Calculated properties

Calculations on a (110)-oriented CsCl-type iron rhodium surface (8.5-Å-thick slab) with PBE yield a density of states within about 0.2 eV of the Fermi energy of 0.777 states/eV per atom, a spin polarization around the Fermi energy of -65.15 % and a largest local spin magnetic moment μ_spin of 3.277 μ_B. Calculations on BaPbTi2O6 (Imm2, #44) with LDA yield a formation energy per atom of -3.11 eV per atom. With MACE-MPA-0+D3(BJ) (machine-learned potential), we obtain for a (010)-oriented SnSiO4 surface (Cmmm, #65) (9.8-Å-thick slab) an E_surf of 1.57 J/m^2. With GLLB-SC, we obtain for 2H-SiGe a theoretical widest band gap in the vicinity of the Fermi level of 0.792 eV and a theoretical energy of the lowest unoccupied state relative to the highest occupied state of 0.792 eV. Experiment gives Si0.5Ge0.5 (alloy, amorphous) an optical gap of 1.45 eV (film, hydrogenated a-Si,Ge:H, about 50 at.% Ge, glow discharge, Tauc plot). Calculations on Sr4MgZnN4 (Cmmm, #65) with r²SCAN yield a theoretical bandgap energy of 0.49 eV. With LDA, we obtain for a sheet of BAs (P63/mmc) (1 layer) a VBM depth below vacuum of 5.02 eV. Calculations on the (110) surface of Heusler TiRu2Al (Fm-3m) (8.5 Å film) with optB88-vdW yield a density of states within about 0.2 eV of the Fermi energy of 0.674 states/eV per atom. With LAK, we obtain for the (111) surface of K2S (Fm-3m) (12.9 Å film) a VBM depth below vacuum of 3.42 eV. With LDA, we obtain for a (010)-oriented InGaAlN3 surface (Cm, #8) (14.7-Å-thick slab) a conduction band minimum below the vacuum level of 4.14 eV. Calculations on a neutral Li interstitial in W3MoS8 (Pmm2) (24-atom cell) with rev-vdW-DF2 yield a theoretical widest band gap in the vicinity of the Fermi level of 0.773 eV and a theoretical energy of the lowest unoccupied state relative to the highest occupied state of 0.000 eV. As measured, Mo0.25W0.75S2 (alloy, P63/mmc) has a band gap of 2.27 eV (1 layer, 300 K, scanning tunnelling spectroscopy). Calculations on a (010)-oriented Cs2ZrPAs surface (Immm, #71) (5.3-Å-thick slab) with PET-OMat-S (machine-learned potential) yield an E_surf of 0.21 J/m^2. Calculations on a (100)-oriented W2Mo3 surface (C2/m, #12) (6.5-Å-thick slab) with WC yield a density of states within about 0.2 eV of the Fermi energy of 1.089 states/eV per atom.